Computed values

ordered Zr₀.₇₅Ti₀.₂₅O₂ in I4̄2m, No. 121 | PBE+rVV10L | calculated min. direct gap: 3.433 eV
NaAlTe₂ in I4/mcm, No. 140 | GGA-PBEsol | volume per atom: 27.9 Å^3/atom
ordered InP₀.₂As₀.₈ in I4̄m2, No. 119, uniaxial [110] strain of +1.5% | GGA-PBEsol | volume per atom: 27.7 Å^3/atom
ZnGeN₂ (zinc germanium nitride) in P2₁/c, No. 14 | HSE06@PBE | calculated min. direct gap: 3.013 eV [experiment: ZnGeN2 (Pna21): band gap 3.4 eV (direct)]
Zr₅C₂N₃ in R3̄m, No. 166 | DFT-LDA | calculated band gap: 0.00 eV
BaPbSn₂O₆ in Amm2, No. 38 | GGA-PBEsol | a-axis lattice constant: 8.199 angstrom | cell parameter along the b axis: 5.798 angstrom | c: 5.835 angstrom | calculated density: 8.117 g/cm³ | mean nearest-neighbour (NN) spacing: 2.160 angstrom | shortest center-to-vertex distance in the O coordination polyhedron: 2.038 angstrom
Y₂Sc₃GaN₆ in P3m1, No. 156 | SevenNet-l3i5 (machine-learned potential) | E_form: -1.51 eV per atom
Zn3InScO6 in R3m, +2% uniaxial strain along [11-20] | GGA-PBEsol | m_e*: 0.26 m0
ordered Sc₀.₈Al₀.₂N in I4/mmm, No. 139 | GGA-PBE | calculated density: 4.186 g/cm³ | mean nearest-neighbour (NN) spacing: 2.149 angstrom | a-axis lattice constant: 3.154 angstrom | c: 22.08 angstrom | mean Al-site bond distance (CN = 6): 2.179 angstrom
Li₂RhAl in F4̄3m, No. 216 | GGA-PBE | N(E) within ~0.2 eV of E_F: 0.332 states/eV per atom | mean carrier speed at the Fermi energy: 7.825 10⁵ m/s
Co5Pd2 in C2/m, +3% biaxial strain in the (100) plane | EAM (force field) | strain-induced change in total energy: 17.53 meV atom⁻¹ | ⟨σ_∥⟩ (tension positive): 7.350 GPa
TaWCr₂P₄ in Amm2, No. 38, +4.5% shear deformation between [100] and [010] | PET-OMat-S (machine-learned potential) | strain-induced change in total energy: 14.80 meV atom⁻¹ | shear stress σ_s: 7.517 GPa
ordered Mg₀.₂₅Hg₀.₇₅ in Pm3̄m, No. 221 | r²SCAN | a-axis lattice constant: 4.478 angstrom | calculated density: 11.58 g/cm³ | mean nearest-neighbour (NN) spacing: 3.167 angstrom
B₃N₂P in P6₃/mmc, No. 194 | GFN1-xTB (tight binding) (remark: doubtful: it relaxed to a cell whose proportions differ from the given one's by over 8%) | arithmetic mean of the Voigt and Reuss shear moduli: 38.00 GPa | isotropic Young's modulus in the Voigt–Reuss–Hill (VRH) scheme: 102.7 GPa | elastic constant C11: 537.8 GPa | elastic constant C12: 351.8 GPa | elastic constant C13: 12.44 GPa | elastic constant C33: 23.91 GPa
Sr₂ZrTiO₆ in Pmm2, No. 25 | SevenNet-l3i5 (machine-learned potential) | E_form: -3.15 eV per atom
In₃PSb₂ in I4̄m2, No. 119 | GGA-PBE | compression modulus: 43 GPa
LiC in Immm, No. 71 | GGA-PBEsol | lowest ω_opt(Γ) (< 0 if imaginary): 290.9 1/cm
Mn₂NF in R3̄m, No. 166 | LAK (remark: not the ground state) | magnetic moment per atom: 1.79 μ_B/atom
TiSi (titanium monosilicide) in Cmmm, No. 65 | GGA-PBE | volume per atom: 14.6 Å^3/atom
elpasolite cesium lithium yttrium chloride | r²SCAN | volume per atom: 28.8 Å^3/atom [experiment: volume 28.82 Å³/atom (diffraction)]
L12 FePt3 in Pm-3m, on the lattice of VPt3 | GGA-PBEsol | magnetic moment per atom: 1.07 μ_B/atom [experiment: unstrained Fe0.25Pt0.75 (alloy, Fm-3m): saturation moment per atom 0.94 μB (4.2 K, magnetization)]
SnAu₃ in I4/mmm, No. 139 | r²SCAN | N(E) within ~0.2 eV of E_F: 0.232 states/eV per atom | mean carrier speed at the Fermi energy: 9.741 10⁵ m/s
BaLiTeF in P4/nmm, No. 129 | GGA-PBEsol | volume per atom: 23.8 Å^3/atom
YbSi in Cmcm, -0.8% uniaxial strain along [100] | r²SCAN | maximum first-shell bond length around silicon: 2.425 angstrom | average Poisson strain: 0.181 %